First-principles data

compound	space group	system	theory	vacuum work function [eV]	measured
MnP-type IrSi	Pnma	(011) surface	r2SCAN meta-GGA	4.82	IrSi (Pnma): work function = 5.08 eV (photoemission in UHV)
Pr2Rh2Cu	C2/c	(021) surface	r2SCAN meta-GGA	3.14	-